How well do first-principles methods describe PuRh3 (Pm-3m)?

Formation energy
- calculated, SevenNet-l3i5 (machine-learned potential): -0.191 eV/atom
- calculated, PET-OMat-S (machine-learned potential): -0.403 eV/atom
- calculated, MACE-MPA-0 (machine-learned potential): -0.471 eV/atom
- calculated, PBEsol: -0.213 eV/atom
- calculated, r2SCAN: -0.524 eV/atom
- calculated, PBE: -0.389 eV/atom
- experiment: -198 kJ/mol, or -0.513 eV/atom (formation enthalpy, 298 K, Knudsen effusion mass spectrometry)

Lattice constant a
- calculated, PBEsol: 3.933 Å
- calculated, r2SCAN: 3.969 Å
- experiment: 4.008 Å (AuCu3 type)

Volume
- calculated, PBE: 16.46 Å³/atom
- calculated, r²SCAN-L: 15.99 Å³/atom
- calculated, MACE-MPA-0 (machine-learned potential): 16.54 Å³/atom
- calculated, SG4: 15.18 Å³/atom
- calculated, PET-OMat-S (machine-learned potential): 16.4 Å³/atom
- calculated, r²SCAN+SOC: 15.75 Å³/atom
- calculated, HSE12s: 15.75 Å³/atom
- calculated, HSE06: 15.69 Å³/atom
- calculated, rVV10: 16.48 Å³/atom
- calculated, r2SCAN: 15.64 Å³/atom
- calculated, SevenNet-l3i5 (machine-learned potential): 16.03 Å³/atom
- calculated, LDA: 14.91 Å³/atom
- calculated, MS-B86bl: 15.31 Å³/atom
- calculated, PBEsol: 15.23 Å³/atom
- experiment: 16.51 Å³/atom (diffraction)
- experiment: 16.11 Å³/atom (diffraction)

Band gap
- calculated, r2SCAN: 0.00 eV
- calculated, r²SCAN-L: 0.00 eV
- calculated, rev-vdW-DF2: 0.00 eV
- calculated, rVV10: 0.00 eV
- calculated, SCAN+rVV10: 0.00 eV
- calculated, LDA: 0.00 eV
- calculated, r²SCAN+SOC: 0.00 eV
- calculated, HSE06: 0.00 eV
- calculated, HSE03: 0.00 eV
- calculated, HISS: 0.00 eV
- calculated, PBE: 0.00 eV
- calculated, HSE12s: 0.00 eV
- calculated, MS-B86bl: 0.00 eV
- calculated, PBEsol: 0.00 eV
- experiment: 0 eV (AuCu3 type, metallic, no gap)